Simulation summary

Li₂In₂S₃Se (C2, no. 5) / r²SCAN / ⟨ε_∞⟩ 4.806 / zero-frequency electronic refractive index (directional average) 2.192
CuGaC₄P₂N₂ (Cmm2, no. 35) / r²SCAN / ⟨ε_∞⟩ 3.063 / zero-frequency electronic refractive index (directional average) 1.750
CdBeSSe (P3m1) / AK13 / ⟨ε_∞⟩ 5.017 / zero-frequency electronic refractive index (directional average) 2.240
Al₄GeO₈ (C2/m, no. 12) / r²SCAN / ⟨ε_∞⟩ 3.028 / zero-frequency electronic refractive index (directional average) 1.740
MgCu₂O₄ (Pmna, no. 53) / GGA-PBEsol (remark: doubtful) / ⟨ε_∞⟩ 9.962 / zero-frequency electronic refractive index (directional average) 3.156
Rb₂CaMgBi₂ (P-4m2, no. 115) / SOGGA (remark: doubtful) / ⟨ε_∞⟩ 8.905 / zero-frequency electronic refractive index (directional average) 2.984
SrLa₂SnO₆ (R3, no. 146), at 4 GPa / LDA / ⟨ε_∞⟩ 4.383 / zero-frequency electronic refractive index (directional average) 2.094 / Δn (n_e − n_o) -0.077
Fr₃LaF₆ (I4/m, no. 87) / r2SCAN+D3(BJ) / ⟨ε_∞⟩ 2.264 / zero-frequency electronic refractive index (directional average) 1.505 / Δn (n_e − n_o) 0.015
Cs₃AuBr₂ (Immm, no. 71) / GGA-PBEsol / ⟨ε_∞⟩ 3.036 / zero-frequency electronic refractive index (directional average) 1.742
AuSiAs (R3m) / GGA-PBEsol (remark: doubtful) / ⟨ε_∞⟩ 13.61 / zero-frequency electronic refractive index (directional average) 3.689
Mg₂AlGa₃O₈ (R-3m, no. 166), strained +3% in shear between [11-20] and [1-100] / r2SCAN+D4 / ⟨ε_∞⟩ 3.302 / zero-frequency electronic refractive index (directional average) 1.817
A-type yttria / r²SCAN / ⟨ε_∞⟩ 4.112 / zero-frequency electronic refractive index (directional average) 2.028 / Δn (n_e − n_o) -0.050; vs experimental value: Y2O3 (Ia-3): electronic permittivity 3.64, refractive index 1.92 (average index)
TaNbCo₂Ge₂ (P-4m2, no. 115) / r²SCAN / ⟨ε_∞⟩ 19.29 / zero-frequency electronic refractive index (directional average) 4.392
Bi2Se3 (R-3c), on the lattice of Bi2S3 / GGA-PBEsol (remark: doubtful) / ⟨ε_∞⟩ 19.50 / zero-frequency electronic refractive index (directional average) 4.416; vs experimental value: unstrained Bi2Se3 (R-3m): electronic permittivity 29 (in the basal plane, 298 K, from oscillator fit, free-carrier term separated, infrared reflectance)
Y₃InO₆ (R3, no. 146) / GGA-PBEsol / ⟨ε_∞⟩ 4.346 / zero-frequency electronic refractive index (directional average) 2.085 / Δn (n_e − n_o) -0.065
Ba₂CaSnSeS₃ (Pm, no. 6) / r²SCAN / ⟨ε_∞⟩ 6.058 / zero-frequency electronic refractive index (directional average) 2.461
Cu2ZnSiS3Se (Cm) / GGA-PBEsol (remark: doubtful) / ⟨ε_∞⟩ 8.308 / zero-frequency electronic refractive index (directional average) 2.882
Na₂InGaH₄ (Amm2, no. 38) / GGA-PBEsol (remark: doubtful: two programs disagree under PBEsol) / ⟨ε_∞⟩ 7.431 / zero-frequency electronic refractive index (directional average) 2.726
Cs₂HgPo₂ (C2/m, no. 12), uniaxially strained by +1% along [001] / GGA-PBEsol / ⟨ε_∞⟩ 6.037
chalcopyrite AgGaS2 (I-42d), -1.5% uniaxial strain along [001] / GGA-PBEsol (remark: doubtful) / ⟨ε_∞⟩ 7.556 / zero-frequency electronic refractive index (directional average) 2.749; vs experimental value: unstrained AgGaS2 (I-42d): electronic permittivity 5.7 (optical reflectivity); unstrained AgGaS2 (chalcopyrite, I-42d): refractive index 2.4
BaAl₂SnO₆ (R-3, no. 148) / r²SCAN / ⟨ε_∞⟩ 2.992 / zero-frequency electronic refractive index (directional average) 1.730 / Δn (n_e − n_o) -0.035
SrCaI4 (Cmmm) / r²SCAN / ⟨ε_∞⟩ 3.305 / zero-frequency electronic refractive index (directional average) 1.818
KSc₂NbO₆ (R3, no. 146) / r2SCAN+D3(BJ) / ⟨ε_∞⟩ 4.234 / zero-frequency electronic refractive index (directional average) 2.058 / Δn (n_e − n_o) -0.061
Na3Ag2AuF6 (C2/m) / r2SCAN+D3(BJ)-ATM / ⟨ε_∞⟩ 3.215 / zero-frequency electronic refractive index (directional average) 1.793